Benchmark for C8H8N2S (P-1)

Volume. Measurements give 10.66 Å³/atom (298 K, diffraction). Calculations give 9.83 Å³/atom with r2SCAN+rVV10.